First-principles data

When Rb2ZrCl6 (Fm-3m) is measured, a = 10.2 Å (K2PtCl6 type (J1_1)) and the density is 2.94 g/cm³ (298 K). According to GGA-PBE, vacancy-ordered double perovskite rubidium hexachlorozirconate has a lattice constant a of 10.47 Å, a density of 2.751 g/cm³ and a mean distance to the nearest neighbour of 2.753 Å.
At the rev-vdW-DF2 level, W2Se3Te in P3m1 (at 8 GPa) shows a volume of 19.4 Å³ per atom.
In the lab, unstrained CuGaO2 (Pna21) shows a band gap of 1.47 eV (powder, diffuse reflectance absorption edge). According to WC, 2H-CuGaO2 in P63/mmc (+0.5% biaxial strain in the (11-20) plane) has a calculated band gap of 1.08 eV.
According to PET-MAD-S 1.6 (machine-learned potential), Ag1 O8 S2 Y1 in Amm2 (at 10 GPa) has a volume of 11.4 Å³ per atom.
According to LDA+U, Al1 Bi2 Fe1 O6 in R3 (uniaxially strained by +3% along [0001]) (remark: doubtful) has a hole mass (harmonic mean over directions) of 2.167 m_e.
At the MACE-MPA-0+D3(BJ) (machine-learned potential) level, GdScO3 in Pnma (+3% biaxial strain in the (001) plane, other dimensions held) shows an energy relative to the unstrained cell of 25.30 meV/atom and a mean in-plane stress, positive in tension of 10.14 GPa.
At the r²SCAN level, K2 Nb1 Se6 Ta1 in Fm-3m (at 4 GPa) shows a density of 5.469 g/cm³, a mean distance to the nearest neighbour of 2.707 Å and a mean distance from the Se site to its 2 nearest neighbours of 2.503 Å.
At the GGA-PBEsol level, Ba1 Li2 Si4 in Ima2 shows a calculated band gap of 0.84 eV.